DFT results

InCu (P63/mmc), at 10 gigapascals by r²SCAN => unit-cell parameter a 4.050 Å, c 4.767 Å, ρ 8.747 g/cm3, ⟨dNN⟩ 2.504 Å, minimum first-shell distance around Cu 2.384 Å, d_max from Cu to its first coordination shell 2.625 Å
PdAg8 (I4/mmm) by r²SCAN (remark: doubtful: the k-mesh, or the interpolation on it, may be too coarse) => unit-cell parameter a 8.683 Å, c 4.049 Å
Mo6RuNi (Pm-3) by r²SCAN => unit-cell parameter a 4.913 Å, ρ 10.30 g/cm3, ⟨dNN⟩ 2.518 Å
HfNbRh6 (P4/mmm) by r²SCAN => unit-cell parameter a 5.501 Å, c 3.890 Å, ρ 12.54 g/cm3, ⟨dNN⟩ 2.727 Å
Al3AsSb2 (I-4m2), uniaxially strained by -3% along [001] by r²SCAN => unit-cell parameter a 4.299 Å, c 17.48 Å, ρ 4.106 g/cm3, ⟨dNN⟩ 2.577 Å, minimum first-shell distance around Sb 2.640 Å, d_max from Sb to its first coordination shell 2.642 Å
Ba2AgAs (Fm-3m) by r²SCAN => unit-cell parameter a 8.031 Å, ρ 5.866 g/cm3, ⟨dNN⟩ 3.478 Å
Hf5Ga2C3 (R-3m), at 12 GPa by r²SCAN => unit-cell parameter a 3.221 Å, c 48.46 Å, ρ 12.22 g/cm3, ⟨dNN⟩ 2.348 Å, minimum first-shell distance around C 2.198 Å, d_max from C to its first coordination shell 2.308 Å
Cs2TlInF6 (Fm-3m) by HSE => unit-cell parameter a 9.554 Å, ρ 5.324 g/cm3, ⟨dNN⟩ 2.409 Å
stannic sulfide (Pbcn) by r²SCAN => unit-cell parameter a 5.848 Å, b lattice parameter 7.234 Å, c 6.372 Å, ρ 4.506 g/cm3, ⟨dNN⟩ 2.527 Å, average bond length from Sn to its 6 closest atoms 2.572 Å [measured: SnS2 (berndtite, P-3m1): density 4.5 g/cm³ (synthetic)]
Nb2Tl (I4/mmm) by r²SCAN => unit-cell parameter a 3.519 Å, c 9.536 Å, ρ 10.97 g/cm3, ⟨dNN⟩ 2.883 Å
Ba2HoSbO6 (Fm-3m) by GGA-PBEsol (remark: not the ground state) => unit-cell parameter a 8.393 Å, ρ 7.385 g/cm3, ⟨dNN⟩ 2.210 Å [measured: a = 8.412 Å (neutron powder diffraction)]
LaPtGe3 (I4mm), +3% uniaxial strain along [001] by r²SCAN => unit-cell parameter a 4.498 Å, c 10.15 Å, ρ 8.923 g/cm3, ⟨dNN⟩ 2.653 Å, minimum first-shell distance around Ge 2.490 Å, d_max from Ge to its first coordination shell 2.698 Å
Pd2CuSn4 (R-3m) by r²SCAN => unit-cell parameter a 4.304 Å, c 27.22 Å, ρ 8.573 g/cm3, ⟨dNN⟩ 2.674 Å, minimum first-shell distance around Pd 2.594 Å, d_max from Pd to its first coordination shell 2.859 Å
AlNi (Cmmm) by GGA-PBEsol => unit-cell parameter a 4.890 Å, b lattice parameter 8.465 Å, c 3.970 Å, ρ 5.194 g/cm3, ⟨dNN⟩ 2.437 Å, average bond length from Ni to its 10 closest atoms 2.441 Å [measured: AlNi (Pm-3m): density 5.86 g/cm³]
LaRu2Ga2 (I4/mmm) by r²SCAN => unit-cell parameter a 4.464 Å, c 9.445 Å, ρ 8.478 g/cm3, ⟨dNN⟩ 2.623 Å
Ba2ZrSnO6 (P4/mmm) by HSE => unit-cell parameter a 4.170 Å, c 8.275 Å, ρ 6.701 g/cm3, ⟨dNN⟩ 2.238 Å
ordered Cs1.5K0.5AuAs0.5P0.5 (Pm), -2% equibiaxial strain in (001) by r²SCAN => unit-cell parameter a 6.343 Å, b lattice parameter 6.498 Å, c 7.001 Å, ρ 5.704 g/cm3, ⟨dNN⟩ 3.011 Å, minimum first-shell distance around Au 2.391 Å
barium hexafluoroplumbate(IV) (R-3) by r²SCAN => unit-cell parameter a 7.448 Å, c 7.518 Å, ρ 6.324 g/cm3, ⟨dNN⟩ 2.169 Å, minimum first-shell distance around Ba 2.803 Å, d_max from Ba to its first coordination shell 2.908 Å
WRu3Al2 (P4/mmm) by r²SCAN => unit-cell parameter a 3.015 Å, c 9.116 Å, ρ 10.84 g/cm3, ⟨dNN⟩ 2.598 Å, minimum first-shell distance around Al 2.558 Å, d_max from Al to its first coordination shell 3.145 Å
Li5NBr2 (Immm) by GGA-PBEsol => unit-cell parameter a 3.871 Å, b lattice parameter 5.978 Å, c 11.64 Å, ρ 2.572 g/cm3, ⟨dNN⟩ 2.096 Å [measured: a = 6.024, b = 11.796, c = 3.907 Å (powder X-ray diffraction, on the paper's own axes)]
VTi2SiC4 (P3m1) by r²SCAN => unit-cell parameter a 3.212 Å, c 10.69 Å, ρ 3.874 g/cm3, ⟨dNN⟩ 1.948 Å, minimum first-shell distance around Si 1.878 Å, d_max from Si to its first coordination shell 1.946 Å
WPt2 (Immm) by GGA-PBEsol => unit-cell parameter a 2.763 Å, b lattice parameter 3.934 Å, c 8.263 Å, ρ 21.22 g/cm3, ⟨dNN⟩ 2.718 Å
α-Bi2SeO5 (Aem2), +4.5% biaxial strain in the (001) plane by r2SCAN+D3(BJ) => unit-cell parameter a 11.87 Å, b lattice parameter 17.00 Å, c 5.365 Å, ρ 7.079 g/cm3, ⟨dNN⟩ 1.931 Å, minimum first-shell distance around Se 1.694 Å [measured: Bi2SeO5 (Aem2): a = 11.425, b = 16.244, c = 5.487 Å (293 K, diffraction, on the paper's own axes)]
MgCdZn2Se2S2 (C2), -2.25% biaxial strain in the (001) plane by HSE => unit-cell parameter a 12.59 Å, b lattice parameter 5.581 Å, c 5.844 Å, ρ 4.406 g/cm3, ⟨dNN⟩ 2.411 Å, minimum first-shell distance around Se 2.464 Å